Task: estimate the DD-PBE0 result for tetragonal Zn₄BeTe₅ (I4̄) (with the lattice vectors of BeCd₄Te₅).
Answer: computed energy band gap 1.59 eV

Experiment gives Ag2Te (P21/c) a band gap of 0.01 eV (absorption derived from THz-to-UV reflectivity).
Task: estimate the HSE result for orthorhombic Ag₂Te (Cmcm) (remark: doubtful: it relaxed to a cell whose proportions differ from the given one's by over 8%).
Answer: computed energy band gap 1.21 eV